Simulation summary

formula & space group & case & theory & remark & result & experimental value \\
\hline
ordered Sn$_{0.75}$Ge$_{0.25}$O$_{2}$ & C2/m, No. 12 & -4.5% uniaxial strain parallel to [100] & MACE-MPA-0 (machine-learned potential) & - & cell volume per atom 12 Å³/atom & - \\
Ru$_{4}$CSi$_{3}$ & R3, No. 146 & - & r²SCAN & - & ΔH$_{f}$ -0.2 eV per atom & - \\
ordered NbZr$_{0.5}$Ti$_{0.5}$O$_{4}$ & P$\bar{4}$2m, No. 111 & - & r²SCAN & doubtful: it includes the strain energy of another functional's geometry & ΔH$_{f}$ -3.0 eV per atom & - \\
L10 NiFe & P4/mmm, No. 123 & +1.5% uniaxial strain parallel to [001] & revPBE & - & net spin moment 1.6 Bohr magnetons per atom & unstrained Fe0.5Ni0.5 (alloy, Fm-3m): saturation moment per atom = 1.69 μB (experimental value quoted from Swartzendruber et al.) \\